Computed values

## TiCu2Al in Fm-3m, +1.5% uniaxial strain along [110]
r2SCAN meta-GGA results
crystal density: 6.234 g cm⁻³
nearest-neighbor distance averaged over all atoms: 2.584 Å
shortest center-to-vertex distance in the Cu coordination polyhedron: 2.583 Å
longest Cu–neighbour distance in the first coordination sphere: 2.607 Å
mean transverse strain ε_trans: -0.449 %

## beta-WB in Cmcm, -1.2% uniaxial strain along [010]
r2SCAN-L results
volume: 10 Å³ per atom
experiment: unstrained WB (I41/amd): volume = 10.27 Å³/atom (diffraction)

## SnO2 in C2/m
WC results
volume: 13 Å³ per atom
experiment: SnO2 (P42/mnm): volume = 11.91 Å³/atom (diffraction)

## Zr4SiGe3Te2Se2 in Fmm2
SG4 results
remark: doubtful: it relaxed to a cell whose proportions differ from the given one's by over 8%
enthalpy of mixing ΔH_mix from the P4mm end members Zr2Si2TeSe and Zr2Ge2TeSe: 2.937 meV/atom

## Mg2Bi3As in C2
DFT (PBEsol) results
lowest q = 0 optical phonon frequency ν_opt (minus sign if imaginary): 20.40 cm-1

## La6SbPSe4 in C2/m
PET-OMat-S (machine-learned potential) results
lowest q = 0 optical phonon frequency ν_opt (minus sign if imaginary): 72.23 cm-1

## bcc V
DFT (PBEsol) results
lattice parameter a: 2.958 Å
crystal density: 6.536 g cm⁻³
nearest-neighbor distance averaged over all atoms: 2.562 Å
experiment: a = 3.028 Å (bcc, calcium-reduced metal), density = 6.1 g/cm³ (293 K)

## Hg7S3SeTe3 in R3m
HSE06 hybrid DFT results
calculated energy gap: 0.0 eV

## Gd2Si2O7 in C2/m, +1.5% biaxial strain in the (100) plane
r2SCAN meta-GGA results
remark: without LO-TO splitting
highest-frequency Γ mode without LO–TO splitting: 1071 cm-1

## TaPd2 in Cmcm, -0.8% biaxial strain in the (001) plane
DFT (PBEsol) results
remark: without LO-TO splitting
highest-frequency Γ mode without LO–TO splitting: 226 cm-1

## Ga2Al2N3As in Pmm2
r2SCAN+SOC results
remark: doubtful: it includes the strain energy of another functional's geometry
formation energy per atom: -0.7 eV per atom

## Ag2AuIn in P4/mmm
DFT-LDA results
volume: 17 Å³ per atom

## Li3AgCl4 in R3m
BLYP results
volume: 24 Å³ per atom

## CsBe4P3 in P4/mmm
r2SCAN meta-GGA results
calculated energy gap: 1.2 eV

## VAlO2 in R-3m
DFT-LDA results
lowest q = 0 optical phonon frequency ν_opt (minus sign if imaginary): 174.7 cm-1

## Ta3Mo3Ge2Si in P-62m
SevenNet-0 (machine-learned potential) results
elastic stiffness c44: 43.29 GPa
Poisson's ratio (Voigt–Reuss–Hill average): 0.409
aggregate compressional wave velocity V_P: 4.409 km s⁻¹
transverse acoustic velocity v_T in polycrystalline form: 1.732 km s⁻¹
elastic Debye temperature θ_D: 231.5 K

## Co2NiGe3 in C2/m
DFT (PBEsol) results
volume: 12 Å³ per atom

## ZnO in F-43m, -0.8% biaxial strain in the (110) plane
GLLB-SC results
calculated energy gap: 2.2 eV
experiment: unstrained ZnO (zinc blende, F-43m): band gap = 3.27 eV

## InAl2NAs2 in I-4m2
SevenNet-0 (machine-learned potential) results
formation energy per atom: -0.4 eV per atom

## Ta2RuAl3 in R-3m
rev-vdW-DF2 results
volume: 15 Å³ per atom

## HgAl4As4Se in R3m
DFT (PBEsol) results
CBM effective mass: 0.09 m0

## CaAg3Si2 in Cmmm
r2SCAN meta-GGA results
formation energy per atom: -0.1 eV per atom

## BaPdHgGa in R3m
r2SCAN meta-GGA results
crystal density: 8.167 g cm⁻³
nearest-neighbor distance averaged over all atoms: 2.889 Å
lattice parameter a: 4.526 Å
lattice parameter c: 17.68 Å
average of the 6 shortest interatomic distances from the Hg site: 2.875 Å

## LiCo2GaO4 in I-42m
DFT (PBEsol) results
formation energy per atom: -1.3 eV per atom

## Ga4NAs2Sb in I-4
DFT (PBEsol) results
lowest q = 0 optical phonon frequency ν_opt (minus sign if imaginary): 72.98 cm-1

## SrCa5S6 in C2/m
DFT (PBEsol) results
formation energy per atom: -2.2 eV per atom

## Mg2Si in Fm-3m, -2% biaxial strain in the (111) plane
DFT (PBEsol) results
volume: 20 Å³ per atom
experiment: unstrained Mg2Si (Fm-3m): volume = 21.34 Å³/atom (diffraction)

## Al4P3Sb in Amm2
GFN1-xTB (tight binding) results
remark: without LO-TO splitting
highest-frequency Γ mode without LO–TO splitting: 416 cm-1

## HfAu2In in Fm-3m
r2SCAN meta-GGA results
remark: without LO-TO splitting
highest-frequency Γ mode without LO–TO splitting: 125 cm-1

## HfNbCu in P4/nmm
DFT (PBEsol) results
formation energy per atom: -0.1 eV per atom

## HgZn4S4Se in Imm2
r2SCAN meta-GGA results
volume: 21 Å³ per atom

## LiScNiSi in F-43m, +1.2% biaxial strain in the (001) plane
PET-OMat-S (machine-learned potential) results
volume: 13 Å³ per atom